First-principles data

compound; symmetry; case; functional; remark; result; expt.
Te2O5; P21; -; r2SCANh; -; atomic volume 14.1 Å³/atom; volume 13.85 Å³/atom (diffraction)
CaNiO₃; No. 182; -; r2SCAN, with faces that a learned potential relaxed and DFT didn't; -; 5 nm particle formation energy from slabs optimized with a machine learning potential rather than DFT -1.809 eV per atom; -
Zr₁₃Hg₆N₈; No. 164; (0001) face; RPBE; on (0001), nearest to Hg; "Ea(H₂O(g) dissociative adsorption, RPBE) 1.55 eV; H₂O dissociation TS energy (RPBE) 1.55 eV"; -
PbLa₇GaAl₇O₂₄; No. 1; (110) face; DFT-r2SCAN; may be polar; specific surface energy 1.54 J/m²; -
Tb6HgSe4; Cmcm; -; DFT-HSE06; 4f levels left out; computed energy gap 0.00 eV; -
ScAl(BO₃)₂; No. 13; -; DFT-r2SCAN; -; magnetic moment 0.00 μB/atom; -
Fe₂Co₃Si; No. 164; (0001) face; DFT-r2SCAN; -; specific surface energy 2.63 J/m²; -
CdBe₄Te₅; No. 4; (102) face; r2SCAN+rVV10; -; specific surface energy 0.46 J/m²; -